DFT results

* MoS2, sheet: PET-OMAD-S (machine-learned potential) (remark: without LO-TO splitting) highest zone-center phonon 461 cm-1
* rhenium tungsten molybdenum oxide Re2WMoO12 (P4mm): DFT (PBEsol) volume 14 Å³/atom
* w-indium mononitride: TPSS volume 16 Å³/atom [measured: volume = 15.39 Å³/atom (diffraction)]
* Cd2SSe2TeZn2 (P31m): DFT (PBEsol) volume 26 Å³/atom
* Ce2Li3Ag intermetallic (R-3m): DFT (PBEsol) density of states within about 0.2 eV of the Fermi level 2.552 states/eV per atom, spin polarisation near the Fermi level 45.62 %, largest spin moment on one atom 0.837 μB
* zinc metasilicate (Ibam): HSE06@PBE computed band gap 5.4 eV
* wurtzite boron nitride, under biaxial strain of +1% in the (0001) plane: DFT-LDA energy relative to the unstrained cell 3.956 meV/atom, mean in-plane stress, positive in tension 10.76 GPa
* palladium zinc oxide Pd3ZnO4 (Pm-3n): r2SCAN meta-GGA volume 12 Å³/atom
* Ge2As2Te5 (P-3m1), -1.6% biaxial strain in the (0001) plane: rev-vdW-DF2 volume 27 Å³/atom
* strontium iron hafnium oxide SrFe2HfO6 (R32): DFT (PBE) (remark: not the ground state) density 7.092 g/cm³, mean distance to the nearest neighbour 2.004 Å, lattice constant a 5.433 Å, lattice constant c 13.02 Å, mean distance from the Sr site to its 3 nearest neighbours 2.403 Å
* zirconium iron germanide ZrFe6Ge6 (P6/mmm), under biaxial strain of +1.2% in the (11-20) plane: DFT (PBEsol) magnetic moment 0.6 μB/atom
* barium calcium titanium oxide BaCaTi2O6 (Fm-3m): DFT (PBEsol) computed band gap 1.8 eV
* Ni2MnIn intermetallic (Fm-3m), under biaxial strain of -2.4% in the (001) plane: DFT (PBEsol) density of states within about 0.2 eV of the Fermi level 0.719 states/eV per atom, mean Fermi velocity 4.267 10⁵ m/s, spin polarisation near the Fermi level -36.59 %, largest spin moment on one atom 3.527 μB [measured: unstrained Ni2MnIn (Fm-3m): ordered moment = 3.7 μB (for Mn, 15 K, XMCD)]
* HfTiO4 (P2/c), +0.5% uniaxial strain along [001]: DFT (PBE) (remark: doubtful) hole mass (harmonic mean over directions) 1.736 m_e
* CdPt3 intermetallic (Pm-3m): r2SCAN+rVV10 density of states within about 0.2 eV of the Fermi level 0.882 states/eV per atom, mean Fermi velocity 4.516 10⁵ m/s, shear modulus (Hill average) 60.84 GPa, Young's modulus (Hill average) 167.2 GPa, elastic constant C11 273.1 GPa, elastic constant C12 195.0 GPa
* wurtzite magnesium monoxide, lattice fixed to that of ZnO: r2SCAN meta-GGA elastic constant C33 183.9 GPa, elastic constant C44 54.27 GPa, Poisson's ratio (Hill average) 0.311, longitudinal speed of sound in a polycrystal 8.395 km/s, transverse speed of sound in a polycrystal 4.400 km/s, elastic Debye temperature 642.3 K [measured: unstrained MgO (Fm-3m): Poisson's ratio = 0.18 (298 K), Debye temperature = 950 K (calorimetric, from low-temperature heat capacity); unstrained MgO (periclase, Fm-3m): longitudinal speed of sound = 9.68 km/s (298 K, isotropic average from elastic moduli); unstrained MgO (rock salt, Fm-3m): transverse speed of sound = 6.039 km/s (293 K, Hill average of single-crystal constants, resonance)]
* Hg8SSe4Te3 (P3m1): DFT-LDA (remark: doubtful: it includes the strain energy of another functional's geometry) formation energy -0.1 eV/atom
* BrCl2CsSn perovskite (P4/mmm), +3% equibiaxial strain in (001), other strain components zero: r2SCAN meta-GGA mean distance to the nearest neighbour 3.118 Å, shortest distance from Br to its first shell of neighbours 2.930 Å, longest distance from Br to its first shell of neighbours 2.930 Å
* indium aluminum gallium sulfide InAlGa2S6 (Cm), under uniaxial strain of +1.5% in the [010] direction, other dimensions fixed: PET-OMat-S (machine-learned potential) energy relative to the unstrained cell 2.000 meV/atom, uniaxial stress, positive in tension 2.014 GPa
* YH2F (P4/mmm), at 6 GPa: HSE06@PBE computed band gap 3.4 eV
* molybdenum(IV) selenide, two-dimensional crystal: DFT (PBEsol) lowest optical phonon at the zone centre (negative if imaginary) 168.0 cm⁻¹
* In3GaSb4 (P-43m): DFT-LDA (remark: doubtful) shear modulus (Hill average) 15.77 GPa, Young's modulus (Hill average) 42.76 GPa, elastic constant C11 67.25 GPa, elastic constant C12 40.70 GPa, elastic constant C44 17.69 GPa, Poisson's ratio (Hill average) 0.356
* BaO2STi (Pmm2), under biaxial strain of -2.4% in the (010) plane: DFT (PBEsol) lattice constant a 3.619 Å, lattice constant b 4.804 Å, lattice constant c 4.770 Å, density 4.991 g/cm³, mean distance to the nearest neighbour 2.149 Å, shortest distance from Ba to its first shell of neighbours 2.949 Å
* sarcopside-type Ni3O8P2, P = 9 GPa: DFT (PBEsol) magnetic moment 0.5 μB/atom